Computed values

Within HSE06@PBE, Al2InP3 (100) (space group Cmc21, orthorhombic) (film thickness 12.0 Å) is found to have a theoretical min. direct gap of 2.856 eV.

zinc-blende GaSb (110) (space group F-43m, cubic) (film thickness 6.6 Å) was studied in DFT-HSE06, where its ionization energy equals 4.98 eV. Measurements on it find an ionisation energy of 4.76 eV (single crystal, (110) face, photoelectric threshold).

Within PET-OMAD-S+D3(BJ) (machine-learned potential), Sn4S6TeSe (space group R3m) is found to have a G_H of 26.97 GPa, a Young's modulus E in the Hill approximation of 66.45 GPa, a highest Γ-point phonon frequency of the simulation cell of 306.0 1/cm, a mixing energy relative to Sn2S3Se and Sn2S3Te in the R-3m structure of 1.887 meV/atom, a ν (Hill average) of 0.232 and a polycrystalline P-wave velocity of 3.841 km/s.

Mo3InTe3 (space group P63/m) was studied in PET-OMAD-S (machine-learned potential), where its wavenumber of the lowest-lying optical phonon at the Brillouin zone centre (negative if imaginary) equals 36.34 1/cm.

AlCo2 (11-20) (space group P-3m1, trigonal) (film thickness 7.9 Å) was studied in DFT-PBEsol, where its workfunction equals 4.93 eV.

Within AM05, CoCu (11-20) (space group R-3m, rhombohedral) (film thickness 4.9 Å) is found to have a mean density of states in a window of roughly ±0.2 eV centred on E_F of 1.030 states/eV per atom, a spin polarisation of the electronic states near the Fermi level of -62.93 % and a largest single-site spin moment (m_max) of 1.836 μ_B.

Within vdW-DF-C09, the neutral S vacancy (V_S) (6-fold site) in S3Sb2 (space group R-3m, rhombohedral) (supercell size: 35 atoms, chemical potential limit: S-rich) is found to have an E_f of 2.18 eV.

Within PET-OMat-S+D3(BJ) (machine-learned potential), a nanosheet of Bi2SSeTe (space group R3m, rhombohedral) (layer count 3) is found to have a cleavage energy of 0.36 J/m².

The neutral N vacancy (V_N) (next to 3 Ge and 1 Mg) in GeMgN2 (space group P3m1, trigonal) (cell size N_atoms = 36) was studied in DFT-PBEsol, where its theoretical largest eigenvalue gap in the neighborhood of the Fermi level equals 0.343 eV and its theoretical gap between the highest occupied and lowest unoccupied levels equals 0.000 eV. In the lab, GeMgN2 (Pna21) shows a band gap of 4.28 eV (film, optical transmittance).

AuGe5PtSn3 (space group P1, triclinic) was studied in DFT-PBE (remark: doubtful: it includes the strain energy of another functional's geometry), where its mixing energy relative to PtAuSn8 and PtAuGe8 in the C222 structure equals 6.650 meV/atom.

LiMg2 (10-10) (space group R32, rhombohedral) (film thickness 4.7 Å) was studied in DFT (LDA) (remark: doubtful), where its mean density of states in a window of roughly ±0.2 eV centred on E_F equals 0.387 states/eV per atom.

An Al-for-Si substitution (Al_Si) (site 2 of 2) in GeO8Si3 (space group Cmmm, orthorhombic) (1 of 6 replaced) was studied in DFT-r2SCAN, where its cell parameter a equals 6.029 Å, its cell parameter along the b axis equals 6.024 Å, its c equals 5.493 Å, its doped-site bond distance d_avg, averaged over the 6 nearest neighbours equals 1.866 Å and its relative change in volume per atom equals 1.776 %.